| compound | space group | case | method | remark | result | experiment |
|---|---|---|---|---|---|---|
| BeCd₃O₄ | I4̄2m, No. 121 | - | WC | - | enthalpy of formation -1.4 eV/atom | - |
| Fe₂As | P4/nmm, No. 129 | magnetic moments reversed on every other (100) plane | DFT-PBEsol | - | calculated density 8.477 g/cm^3; mean nearest-neighbour distance 2.327 Å | - |
| NiPd | P6̄m2, No. 187 | - | DFT-PBEsol | without LO-TO splitting | highest phonon wavenumber at q = 0 (without LO–TO splitting) 262 cm⁻¹ | - |
| Al₂NP | R3m, No. 160 | +0.5% uniaxial strain parallel to [112̄0] | PBE+D3 | without LO-TO splitting | highest phonon wavenumber at q = 0 (without LO–TO splitting) 639 cm⁻¹ | - |
| ordered TiSi₀.₅Ge₀.₅ | Pmmm, No. 47 | (001) plane strained biaxially by -1% | PET-OMAD-S (machine-learned potential) | - | volume per atom 15 Å^3/atom | - |
| ordered CdSe₀.₅S₀.₅ | P4̄m2, No. 115 | (001) plane strained biaxially by -0.75% | DFT-PBEsol | - | volume per atom 26 Å^3/atom | - |
| ordered HfS₁.₅Se₀.₅ | - | 2D slab | rVV10 | - | enthalpy of formation -1.5 eV/atom | - |
| ordered ZnS₀.₅Se₀.₅ | P3m1, No. 156 | 38% unlike-species pairs, P3m1 ordering | DFT-PBEsol | - | enthalpy of formation -0.7 eV/atom | - |
| ordered ZnSn₀.₅Ge₀.₅O₃ | R3, No. 146 | - | DFT-PBEsol | - | computed bandgap 1.8 eV | - |
| Ga4Al2N3As3 | P3m1 | - | SevenNet-l3i5 (machine-learned potential) | without LO-TO splitting | highest phonon wavenumber at q = 0 (without LO–TO splitting) 556 cm⁻¹ | - |
| β-Y2Si2O7 | C2/m | - | rev-vdW-DF2 | - | electron effective mass 0.53 m_0 | - |
| ScVSiGe | Pmc2₁, No. 26 | (100) plane strained biaxially by -1.6% | DFT-PBEsol | - | volume per atom 15 Å^3/atom | - |
| ordered WSe₁.₇₅Te₀.₂₅ | P3m1, No. 156 | - | optB88-vdW | - | computed E_g (direct) 1.159 eV | - |
| 2H-WSe₂ | - | - | GW (G0W0 from PBE) | doubtful | computed bandgap 1.0 eV | band gap 1.2 eV (2H) |
| ordered KTa₀.₅Nb₀.₅O₃ | R3m, No. 160 | (112̄0) plane strained biaxially by -3% | DFT-r2SCAN | - | average in-plane stress (σ_xx + σ_yy)/2 (tensile > 0) -12.04 GPa | - |
| CoAl2O4 | Fd-3m | -2.4% uniaxial strain along [110] | rigid-ion Morse (force field) | - | volume per atom 9 Å^3/atom | - |
| rock-salt ZrN | Fm3̄m, No. 225 | (001) plane strained biaxially by +2% | PET-OMAD-S (machine-learned potential) | - | volume per atom 12 Å^3/atom | unstrained ZrN (Fm-3m): volume 11.99 Å³/atom (diffraction) |
| MgSn3O4 | Cm | +2.4% uniaxial strain along [001], other dimensions held | PBE0@PBE | - | computed E_g (direct) 2.707 eV | - |
| 8H-ZnS | P6₃mc, No. 186 | (0001) plane strained biaxially by -2% | Stillinger-Weber (force field) | - | volume per atom 19 Å^3/atom | unstrained ZnS (8-layer polytype, P63mc): volume 19.71 Å³/atom (diffraction) |
| Ca₂Hg₂CTe | P6̄, No. 174 | - | MACE-MPA-0 (machine-learned potential) | - | volume per atom 24 Å^3/atom | - |
| ordered Sn₀.₂₅Ge₀.₂₅Si₀.₅O₂ | Pmmm, No. 47 | - | rigid-ion Morse (force field) | - | polycrystalline shear modulus in the Voigt-Reuss-Hill approximation 133.6 GPa; VRH Young's modulus 345.4 GPa | - |
| MgCdZnO₃ | P3m1, No. 156 | uniaxially strained by +4.5% along [0001], zero transverse strain | revPBE+D3 | - | energy difference ΔE with respect to the unstrained lattice 16.28 meV/atom; tension-positive uniaxial stress 8.534 GPa | - |
| K₄ZnP₂ | R3̄m, No. 166 | (0001) plane strained biaxially by -0.5% | HSE06@PBE | - | computed E_g (direct) 1.785 eV | - |
| Rb₂KFe₃O₆ | P1̄, No. 2 | - | PBE+U | - | enthalpy of formation -1.6 eV/atom | - |
| alpha-PbO2-type GeO2 | Pbcn | - | MACE-MPA-0 (machine-learned potential) | - | E − E(P3221) 40.85 meV/atom | - |
| CuInSe₂ | - | 2D slab, in the CuInTe₂ lattice | HSEsol | - | computed E_g (direct) 1.734 eV | - |
| calcite-type FeBO₃ | - | - | HSE03 | not the ground state | largest single-site spin moment (m_max) 4.124 μB | ordered moment 4.7 μB (for Fe, at 77 K) |
| NaBiTe₂ | P4/mmm, No. 123 | - | DFT-PBEsol | - | Fermi velocity averaged over the Fermi surface 3.499 10⁵ m/s | - |
| Ru | - | (101̄0) plane strained biaxially by +3% | DFT-r2SCAN | - | density of states within about 0.2 eV of the Fermi energy 0.834 states/eV per atom; Fermi velocity averaged over the Fermi surface 6.571 10⁵ m/s; energy difference ΔE with respect to the unstrained lattice 48.54 meV/atom; average in-plane stress (σ_xx + σ_yy)/2 (tensile > 0) 18.45 GPa | - |
| GeSi₁₃ | R3, No. 146 | - | DFT-r2SCAN | - | computed bandgap 0.8 eV | - |
| CdSiP2 | I-42d | - | HSEsol | - | computed E_g (direct) 1.913 eV | smallest direct gap 2.71 eV (300 K, reflectance spectra) |
| ordered Ta₀.₅Nb₀.₅Te₄ | P422, No. 89 | - | PET-OMat-S (machine-learned potential) | - | lowest optical phonon frequency at Γ (imaginary shown as negative) 59.54 cm⁻¹ | - |